At the PBE+D3(BJ) level, Mo3VS8 in P-6m2 shows a mean atomic volume of 17.1 Å³ per atom.
At the GFN1-xTB (tight binding) level, ordered Sn0.875Si0.125 in P3m1, trigonal (-0.75% isotropic strain within the (10-10) plane) shows a mean atomic volume of 32.3 Å³ per atom.
According to DFT (PBE), LaFe3CoB in P6/mmm has a mean atomic volume of 13.6 Å³ per atom.
According to PET-OMat-S (machine-learned potential), ordered Ga0.75Al0.25As in Amm2, orthorhombic (external pressure of 6 GPa) has a mean atomic volume of 21.9 Å³ per atom.
At the EAM (force field) level, CuAl in P-6m2, hexagonal (uniaxial [1-100] strain of +2%) shows a mean atomic volume of 12.9 Å³ per atom. In the lab, unstrained CuAl (C2/m) shows a volume of 14.03 Å³/atom (diffraction).
At the PET-MAD-S 1.6 (machine-learned potential) level, ordered In0.6Ga0.4N in C2/m, monoclinic shows a mean atomic volume of 11.4 Å³ per atom.
At the SevenNet-l3i5+D3(BJ) (machine-learned potential) level, ordered W0.5Mo0.5Se2 in P-6m2, hexagonal shows a mean atomic volume of 20.0 Å³ per atom.
According to PET-OMAD-S+D3(BJ) (machine-learned potential), CdZnO2 in R3m has a mean atomic volume of 13.5 Å³ per atom.